DFT results

crystal	symmetry	case	theory	remark	result	observed
tetragonal Ga4PtAu3	P4/mmm	-	r²SCAN	-	volume 17 Å^3/atom	-
tetragonal Ga2AgLu3	P4/mmm	-	HSE06	without LO-TO splitting	maximum zone-center phonon frequency (no LO-TO splitting) 151 cm-1	-
AcSeCl	F-43m	-	PBEsol	-	volume 30 Å^3/atom	-
monoclinic La2Ca2O2S3	C2/m	-	r²SCAN	-	mean bond length between the Ca site and its 3 nearest neighbours 2.383 Å	-
tetragonal Ga2CuZr	P4/mmm	1.5 GPa	SG4	without LO-TO splitting	maximum zone-center phonon frequency (no LO-TO splitting) 262 cm-1	-
cubic Cr4MnCoSe8	F-43m	-	MACE-MPA-0 (machine-learned potential)	not the ground state	E_form -0.4 eV/atom	-
hexagonal CuAg	P63/mmc	-	PET-OMat-S (machine-learned potential)	-	frequency of the lowest Γ-point optical mode (negative values denote imaginary frequencies) 85.19 cm-1	-
tetragonal SnW2P	P4mm	-	r²SCAN	-	volume 17 Å^3/atom	-
FePdCu2	P4mm	-2% uniaxial strain along [100]	EAM (force field)	-	volume 13 Å^3/atom	-
PdSnSb2	Cmmm	-	PBEsol	-	D(E) averaged from about 0.2 eV below to about 0.2 eV above EF 0.544 states/eV per atom; avg. Fermi velocity vF 7.851 10⁵ m/s; GH 19.59 GPa; aggregate Young's modulus Y (VRH) 53.92 GPa; Poisson's ratio (Voigt–Reuss–Hill average) 0.376; polycrystalline longitudinal sound velocity 3.497 km s⁻¹	-
rhombohedral cadmium sulfide (CdS)	R3m	-	DSH	-	computed lowest direct bandgap 2.543 eV	CdS (P63mc): band gap 2.4 eV (bulk)
tetragonal ZnMgO2	I41/amd	2.5 GPa	PBEsol	-	volume 9 Å^3/atom	-
cubic TiCo2Nb	Fm-3m	-	LDA	-	magnetic moment per atom 0.0 μ_B/atom	-
1T-VS2	P-3m1	+3.38% shear strain between [11-20] and [0001]	LDA	-	frequency of the lowest Γ-point optical mode (negative values denote imaginary frequencies) 265.9 cm-1	-
rhombohedral Al3Ga3B2As8	R3m	same cell size and shape as Ga3Al3B2P8	HISS+SOC	-	computed lowest direct bandgap 1.171 eV	-
Y2NiMg	P4/mmm	-	PBEsol	-	ρλ figure of merit for basal-plane transport 12.86 10⁻¹⁶ Ω m²; ρ × λ parallel to the c axis 18.37 10⁻¹⁶ Ω m²; Poisson's ratio (Voigt–Reuss–Hill average) 0.290; polycrystalline longitudinal sound velocity 4.425 km s⁻¹; polycrystalline transverse sound velocity 2.407 km s⁻¹; Debye temperature derived from elastic moduli 282.3 K	-
AuIn2	I4/mcm	-	WC	-	computed bandgap 0.0 eV	AuIn2 (Fm-3m): band gap 0 eV (a metal, no gap)
L11 PtCu	R-3m	at 6 GPa	HSE06	-	D(E) averaged from about 0.2 eV below to about 0.2 eV above EF 0.289 states/eV per atom; avg. Fermi velocity vF 10.79 10⁵ m/s	-
rhombohedral Ca4N2ClI	R-3m	(11-20) in-plane biaxial strain of -2.4%	r²SCAN+D4	-	volume 20 Å^3/atom	-
NbSi5C6	P3m1	-	LDA	-	D(E) averaged from about 0.4 eV below to about 0.4 eV above EF 0.202 states/eV per atom	-
tetragonal Mg2Hg2Se3Te	P-4m2	(100) in-plane biaxial strain of +1.6%	PET-MAD-S 1.6 (machine-learned potential)	without LO-TO splitting	maximum zone-center phonon frequency (no LO-TO splitting) 296 cm-1	-
CaCdAsH	P63mc	-	LDA	-	directional harmonic mean hole mass ⟨1/mh*⟩⁻¹ 0.371 m_0	-
tetragonal zinc germanium phosphide (ZnGeP2)	P-4m2	(001) in-plane biaxial strain of +1%	PBEsol	without LO-TO splitting	maximum zone-center phonon frequency (no LO-TO splitting) 370 cm-1	unstrained ZnGeP2 (I-42d): highest zone-centre phonon 399 cm⁻¹ (optical phonon spectroscopy)
rhombohedral Al2Bi2BaO7	R32	(0001) in-plane biaxial strain of -1.5%	MACE-MPA-0 (machine-learned potential)	without LO-TO splitting	maximum zone-center phonon frequency (no LO-TO splitting) 859 cm-1	-
tetragonal CdMgS2	I-42d	-	r²SCAN	-	C33 75.00 GPa; C44 28.78 GPa; Poisson's ratio (Voigt–Reuss–Hill average) 0.357; polycrystalline longitudinal sound velocity 4.976 km s⁻¹; polycrystalline transverse sound velocity 2.349 km s⁻¹; Debye temperature derived from elastic moduli 273.0 K	-
monoclinic SnZrHfSe5Te	Cm	-	r²SCAN+D3(BJ)	-	mean interatomic distance between hafnium and its 6 nearest neighbouring atoms 2.680 Å; mean interatomic distance between zirconium and its 6 nearest neighbouring atoms 2.737 Å	-
2H-tungsten ditelluride	P63/mmc	(0001) in-plane biaxial strain of +1.6%	rVV10	without LO-TO splitting	maximum zone-center phonon frequency (no LO-TO splitting) 227 cm-1	-
YScAg2	Fm-3m	-	HSE06	-	frequency of the lowest Γ-point optical mode (negative values denote imaginary frequencies) 61.71 cm-1	-
trigonal HgCd3STe3	P3m1	-1.5% strain along [11-20], no Poisson relaxation	PET-MAD-S 1.6 (machine-learned potential)	-	frequency of the lowest Γ-point optical mode (negative values denote imaginary frequencies) 17.98 cm-1	-
monoclinic barium metaniobate (BaNb2O6)	C2/m	-	HISS+SOC	-	computed bandgap 5.9 eV	BaNb2O6 (C2221): band gap 3.77 eV (powder, diffuse reflectance)
hexagonal diamond silicon	P63/mmc	+1% strain applied along the [0001] axis	r²SCAN	-	ΔE vs. the undeformed cell 1.347 meV per atom; applied uniaxial stress (σ > 0 for tension) 2.147 GPa	-
LiBa2CuO4	P4/mmm	-	PBEsol+U	doubtful	directional harmonic mean hole mass ⟨1/mh*⟩⁻¹ 1.097 m_0	-